Computed values

zinc-blende InP, (001)-plane biaxial strain: +2%
functional: SCAN
remark: without LO-TO splitting
highest-frequency Γ mode without LO–TO splitting: 286 cm⁻¹
experiment: InP (F-43m): highest zone-centre phonon = 304 cm⁻¹ (at room temperature, by Raman scattering, on a single crystal)

ordered Ca0.5Sr0.5TiO3 (P4/mmm, #123), under 6 GPa
functional: RPBE
remark: doubtful
orientationally averaged effective hole mass (harmonic average): 1.158 m₀

CdCr2S4 thiospinel, (001)-plane biaxial strain: +0.5%
functional: DFT-HSE06
calculated band gap: 1.96 eV
experiment: unstrained CdCr2S4 (Fd-3m): optical gap = 1.57 eV (optical absorption edge at room temperature)

Co4GeSi3 (R3), at 7.5 GPa
functional: GFN1-xTB (tight binding)
V/N: 11.2 Å3/atom

SnSi2Ge3 (P3m1, #156), (0001)-plane biaxial strain: +1%
functional: DFT-PBE
mean density of states in a window of roughly ±0.2 eV centred on EF: 0.042 states/eV per atom

Mo7RuN8 (P-3m1, #164), (0001)-plane biaxial strain: -1%
functional: DFT-PBEsol
V/N: 9.6 Å3/atom

Ni3AgN (P4/mmm, #123), with the lattice vectors of Mn3AgN
functional: DFT (LDA)
mean density of states in a window of roughly ±0.4 eV centred on EF: 1.012 states/eV per atom

LiFePO4 (I-4, #82)
functional: DFT-PBE
maximum site-projected spin moment: 3.500 Bohr magnetons
relative energy E_rel (reference: Pnma structure): 31.58 meV atom⁻¹
experiment: LiFePO4 (olivine, Pnma): ordered moment = 3.93 μB (single crystal, for Fe, 10 K, single-crystal neutron diffraction)

Na2AlBC2 (P-6m2, #187), under 4 GPa
functional: DFT-PBEsol
volumetric strain: -4.693 %

Mo2S3 (P21/m), +1.2% biaxial strain in the (100) plane
functional: DFT-PBE
longest Mo–X distance (X = first-shell neighbor): 2.838 Å
lattice strain perpendicular to the (100) planes: -0.768 %

AgCuCl2 (P3m1), at 6 GPa
functional: PBEsol+D3(BJ)
remark: doubtful: it relaxed to a cell whose proportions differ from the given one's by over 8%; without LO-TO splitting
highest-frequency Γ mode without LO–TO splitting: 381 cm⁻¹

Ta2Nb2VMoN6 (P-6, #174)
functional: DFT-PBE
mean density of states in a window of roughly ±0.4 eV centred on EF: 0.356 states/eV per atom

LaHfCoAu (Amm2, #38)
functional: DFT-PBEsol
ΔHf: -0.27 eV/atom

PtPd2NiSi4 (Pm)
functional: DFT-PBE
remark: doubtful: it includes the strain energy of another functional's geometry
ΔHf: -0.52 eV/atom

WO3 (Pm-3m, #221)
functional: DFT-PBEsol
remark: doubtful: two programs disagree under PBEsol
V/N: 13.8 Å3/atom
experiment: WO3 (P21/c): volume = 13.24 Å³/atom (diffraction)

TiCoNiSi6 (P3m1, #156), ε = +2% along [1-100], all other strain components zero
functional: DFT-r2SCAN
calculated band gap: 0.00 eV

Ti3Ta3Al2C4 (P3m1, #156)
functional: MACE-MPA-0 (machine-learned potential)
lowest optical-branch frequency at the BZ center (negative for an imaginary mode): 49.86 cm⁻¹

Ge3Sn (P-4m2)
functional: MACE-MPA-0 (machine-learned potential)
V/N: 26.1 Å3/atom

AlCoTeSe (P3m1, #156)
functional: DFT-PBEsol
mean density of states in a window of roughly ±0.2 eV centred on EF: 0.660 states/eV per atom
average electron speed at the Fermi level: 4.245 10⁵ m/s

IrPtGeSi (Pm, #6), (001)-plane biaxial strain: -3%
functional: BLYP
mean density of states in a window of roughly ±0.2 eV centred on EF: 0.159 states/eV per atom

AlB2N2P (P3m1)
functional: rev-vdW-DF2
mean density of states in a window of roughly ±0.2 eV centred on EF: 0.130 states/eV per atom

HfNbCN (R3m)
functional: DFT-r2SCAN
lattice parameter along the a axis: 3.182 Å
unit-cell parameter c: 15.70 Å
density: 10.76 g/cm^3
mean NN distance: 2.238 Å
shortest N–neighbor distance in the first coordination shell: 2.270 Å
longest N–X distance (X = first-shell neighbor): 2.289 Å

MgZn2O3 (Imm2, #44), (001)-plane biaxial strain: +0.8%
functional: PBE+U
calculated lowest direct bandgap: 2.013 eV
experiment: MgZn2O3 (alloy, P63mc): band gap = 3.99 eV (film, optical transmission)

wurtzite InN
functional: DFT (LDA)
remark: doubtful
polycrystalline shear modulus in the Voigt-Reuss-Hill approximation: 56.38 GPa
Young's modulus (Voigt–Reuss–Hill average): 150.1 GPa
c11: 230.8 GPa
c12: 119.2 GPa
c13: 98.26 GPa
c33: 241.7 GPa
experiment: C12 = 104 GPa (298 K); InN (P63mc): C11 = 225 GPa (film, grazing-incidence inelastic x-ray scattering), C13 = 108 GPa (film, grazing-incidence inelastic x-ray scattering), C33 = 265 GPa (film, grazing-incidence inelastic x-ray scattering)

SnZnSeTe (R3m, #160)
functional: PBE+D3(BJ)
ΔHf: -0.26 eV/atom

Hf3Zr3CN5 (P2/m, #10)
functional: DFT-PBEsol
mean density of states in a window of roughly ±0.4 eV centred on EF: 0.293 states/eV per atom

Cs2AuAsI6 (I4/mmm)
functional: DFT-PBEsol
lattice parameter along the a axis: 8.115 Å
unit-cell parameter c: 11.50 Å
density: 5.698 g/cm^3
mean NN distance: 3.103 Å

GaAlInB5N8 (Pm, #6)
functional: HSE06@PBE
calculated band gap: 3.98 eV

SiSn (F-43m), +1% uniaxial strain along [111]
functional: GFN1-xTB (tight binding)
remark: without LO-TO splitting
highest-frequency Γ mode without LO–TO splitting: 359 cm⁻¹

ordered W0.5Mo0.5S3 (P21, #4)
functional: DFT-r2SCAN
remark: doubtful: it includes the strain energy of another functional's geometry
ΔHf: -0.43 eV/atom

Mg2Zn3O5 (Imm2), +1% biaxial strain in the (001) plane
functional: rigid-ion Morse (force field)
V/N: 11.9 Å3/atom

ordered Sc0.875In0.125N (P2/m, #10), (001)-plane biaxial strain: -1.5%
functional: DFT-PBE
remark: doubtful
electron effective mass: 0.26 m₀